First-principles data

Compound, Symmetry, Case, Theory, Remark, Result, observed
alpha-plumbous oxide, -, "Ag on the Pb site, with 25% silver", r2SCAN+D3(BJ), -, calculated widest gap in the density of states around EF 0.805 eV; calculated electronic gap between occupied and empty levels 0.000 eV, "undoped PbO (α-PbO litharge, tetragonal, P4/nmm): band gap 1.92 eV"
TaW2, C2/m, "(100)-oriented surface, t_film = 9.6 Å", DFT-PBEsol, -, E_surf 4.0 J/m2, -
V2TaNbO8, Immm, "(010)-oriented surface, t_film = 9.8 Å", SCAN+rVV10, -, electronic density of states near the Fermi level (within about 0.2 eV) 0.255 states/eV per atom; DOS spin polarization near EF 98.42 %; largest local magnetic moment (spin contribution) 2.244 Bohr magnetons, -
MgZn3S4, Cm, "(010)-oriented surface, t_film = 7.7 Å", SG4, -, calculated smallest direct gap 2.796 eV, "Zn0.75Mg0.25S (alloy, P63mc): band gap 3.95 eV (film, 300 K, optical transmission)"
AuSnSb2, Cmmm, -, DFT-PBEsol, -, electronic density of states near the Fermi level (within about 0.2 eV) 0.459 states/eV per atom; average Fermi velocity 9.384 10⁵ m/s, -
Ti2RuRh, Fm-3m, "(110)-oriented surface, t_film = 8.6 Å", DFT-PBEsol, -, workfunction 4.5 eV, -
AgIn, P6/mmm, "Pb on the Ag site, sublattice concentration 1/18", DFT-r2SCAN, -, length of lattice vector a 5.805 Å; lattice parameter c 4.822 Å; average nearest-neighbor distance at the 10-coordinate dopant site 3.054 Å; atomic volume change ΔΩ/Ω0 2.483 %, -
Sc2Cu2In, P4/mbm, "(100)-oriented surface, t_film = 14.3 Å", DFT-PBEsol, -, workfunction 3.5 eV, -
In2AlPAs2, I-4m2, "(100)-oriented surface, t_film = 6.2 Å", TPSS, doubtful: it includes the strain energy of another functional's geometry, E_surf 0.6 J/m2, -
InAlN2, Pna21, "(010) surface, 6.6 Å film", DFT-r2SCAN, -, electron affinity χ 4.0 eV, -
HfTiGe, P4/nmm, -, DFT-HSE06, -, electronic density of states near the Fermi level (within about 0.4 eV) 0.582 states/eV per atom, -
D019 MoCo3, P6_3/mmc, "Au on the Mo site, sublattice concentration 1/6", vdW-DF-C09, -, electronic density of states near the Fermi level (within about 0.4 eV) 1.152 states/eV per atom; DOS spin polarization near EF -15.14 %; net spin magnetization integrated over the cell 10.17 Bohr magnetons; largest local magnetic moment (spin contribution) 0.866 Bohr magnetons, -